Calculated properties

Compound; Space group; Case; Functional; Remark; Result; experimental value
trigonal sodium iridium fluoride Na2IrF6; P-31m; at 2.5 GPa; HISS; -; largest spin moment on one atom 0.653 μB; -
trigonal cesium lithium chromium hydride Cs2LiCrH6; P-3m1; on the lattice of Rb2LiCrH6; CAM-B3LYP; -; largest spin moment on one atom 2.958 μB; -
BaSrCo4O8; P-3; +3% uniaxial strain along [0001], other dimensions held; BLYP; -; largest spin moment on one atom 2.161 μB; -
hexagonal EuCu2Al3 intermetallic; P6/mmm; -; r2SCAN+SOC; -; "largest spin moment on one atom 6.374 μB; largest orbital moment on one atom, in size 0.452 μB"; -
cubic barium ruthenium iron oxide Ba2RuFeO6; Fm-3m; +0.75% uniaxial strain along [111]; HSE06; -; largest spin moment on one atom 4.171 μB; -
LaCmBr3Cl3; P-6; +3% uniaxial strain along [11-20], other dimensions held; HSE06; -; largest spin moment on one atom 6.788 μB; -
double perovskite Ba2NiWO6; -; -; HSE06; -; largest spin moment on one atom 1.743 μB; ordered moment 2.3 μB (perovskite, for Ni, neutron diffraction)
tetragonal FePd2Cu intermetallic; I4/mmm; spins parallel; r2SCAN+SOC; -; "largest spin moment on one atom 3.369 μB; largest orbital moment on one atom, in size 0.058 μB"; -
MnSO4; Cmcm; +1.5% shear strain between [010] and [100]; mBJ; -; largest spin moment on one atom 4.628 μB; unstrained MnSO4 (orthorhombic, Cmcm): ordered moment 4.8 μB (for Mn, 4.2 K)
orthorhombic plutonium silicide PuSi2; Cmmm; -; optB86b-vdW; -; largest spin moment on one atom 4.970 μB; -
GdY3Cu2O8; Amm2; +2% uniaxial strain along [010]; r2SCAN; -; "largest spin moment on one atom 6.912 μB; energy relative to the unstrained cell 5.583 meV/atom; uniaxial stress, positive in tension 7.189 GPa"; -
tetragonal barium lead manganese oxide BaPbMnO4; I4mm; -; ωB97X; -; largest spin moment on one atom 2.859 μB; -
tetragonal Cr5Ir intermetallic; P4/mmm; -1.5% biaxial strain in the (001) plane; AM05; doubtful; largest spin moment on one atom 0.001 μB; -
orthorhombic MoAg2 intermetallic; Immm; -; LDA; doubtful; largest spin moment on one atom 0.598 μB; -
rhombohedral magnesium nickel tin oxide MgNiSn2O6; R3; spins alternating (0001) planes; PBEsol; -; "largest spin moment on one atom 1.560 μB; energy relative to the ferromagnetic start -6.11 meV per Ni atom"; -
triclinic NaMnPO5; P-1; +4.5% shear strain between [001] and [010]; PBEsol+U; -; largest spin moment on one atom 2.765 μB; -
tetragonal K2MnCl4Br2; I4/mmm; +2.4% uniaxial strain along [001]; PBEsol+SOC; -; "largest spin moment on one atom 2.879 μB; largest orbital moment on one atom, in size 0.003 μB"; -
tetragonal RuNi2Ga intermetallic; P4/mmm; on the lattice of FeNi2Ga; HSE06; doubtful; largest spin moment on one atom 1.358 μB; -
trigonal LaNiO6Br; P312; spins up-up-down; HSE06; -; largest spin moment on one atom 1.683 μB; -
cubic CmO2; Fm-3m; -0.5% biaxial strain in the (111) plane; PBEsol+SOC; -; "largest spin moment on one atom 5.634 μB; largest orbital moment on one atom, in size 0.656 μB"; -
MnNF; Pmn21; at 4 GPa; r2SCAN; -; largest spin moment on one atom 2.504 μB; -
triple perovskite Ba3NiNb2O9; -; -2.25% uniaxial strain along [11-20]; LDA+U; -; largest spin moment on one atom 1.708 μB; unstrained Ba3NiNb2O9 (P-3m1): ordered moment 1.81 μB (for Ni, 2 K, neutron powder diffraction)
monoclinic potassium sodium neptunium chloride KNaNpCl6; Cm; -; N12-SX; -; largest spin moment on one atom 2.993 μB; -
rhombohedral chromium nickel fluoride CrNiF6; R-3; -; LDA; -; largest spin moment on one atom 1.720 μB; -
monoclinic nickel vanadium oxide NiVO4; C2/m; +1.5% uniaxial strain along [010]; HSE06; -; largest spin moment on one atom 0.934 μB; -
CuAl2O4 spinel; -; +1% uniaxial strain along [001]; HSE06; -; largest spin moment on one atom 0.772 μB; -
monoclinic lithium chromium sulfide LiCrS2; C2/m; -; PBEsol+U; -; largest spin moment on one atom 2.806 μB; LiCrS2 (P-3m1): ordered moment 2.26 μB (for Cr, powder neutron diffraction)
triclinic Fe3As2O8; P-1; +2% biaxial strain in the (001) plane; r2SCAN+rVV10; -; largest spin moment on one atom 3.503 μB; -
rhombohedral BaNiS2O8; R-3; on the lattice of BaNiSe2O8; PBEsol; -; "largest spin moment on one atom 1.635 μB; median energy of the optical transitions 10.12 eV"; -
orthorhombic magnesium vanadium oxide MgV2O5; Cmcm; +2.25% shear strain between [001] and [100]; PBEsol; -; "largest spin moment on one atom 0.984 μB; energy relative to the unstrained cell 1.543 meV/atom; shear stress 1.742 GPa"; -
monoclinic rubidium chromium sulfide RbCr5S8; C2/m; -; AM05; -; largest spin moment on one atom 3.066 μB; -
Mg2MnCl6; C2/m; spins ferromagnetic; HSE06; -; largest spin moment on one atom 4.568 μB; -